| formula | symmetry | functional | calculated electronic band gap [eV] | expt. |
|---|---|---|---|---|
| tetragonal Li₂CdSiSe₄ | I-4, No. 82 | r2SCAN+rVV10 | 3.0 | - |
| tetragonal lead hafnium oxide | I4/m, No. 87 | DD-r2SCANH with spin-orbit coupling | 4.2 | PbHfO3 (perovskite, Pbam): band gap 3.4 eV (optical measurement) |
| AlAsS3 | C2/m | HSE06 | 1.9 | - |
| orthorhombic ZrSnTe₄ | Cmc2₁, No. 36 | r2SCAN | 0.5 | - |
| monoclinic SrZn(SeO₃)₂ | P2₁/c, No. 14 | DD-r2SCANH with spin-orbit coupling | 7.5 | - |
| orthorhombic Cd₂ZnTe₂S | Cmc2₁, No. 36 | HSE06 | 1.9 | - |
| monoclinic Cs₂Mn₂C₁₂O₁₂·2H₂O | P2₁/c, No. 14 | HSE06 | 3.7 | - |
| orthorhombic Rb₂CuVS₄ | Fddd, No. 70 | HSE06 | 2.3 | - |
| delta′-strontium metasilicate | P2₁/c, No. 14 | HSE06 | 6.5 | - |
| Hf7ZrO16 | P-1 | evGW0 | 6.3 | - |
| orthorhombic Rb₂CuTaS₄ | Fddd, No. 70 | r2SCAN+rVV10 | 2.6 | - |
| orthorhombic Gd₃RuO₇ | Cmc2₁, No. 36 | HSE06 | 2.2 | - |
| orthorhombic KBaPS₄ | Pnma, No. 62 | HSE06 | 3.3 | - |
| tetragonal Ta₈Fe | I4/mmm, No. 139 | r2SCAN | 0.0 | - |
| triclinic LaSc₇Cr₈Te₈O₄₈ | P-1, No. 2 | HSE06 | 4.2 | - |
| Ag24(AsO4)(PO4)7 | I23 | r2SCANh | 1.4 | - |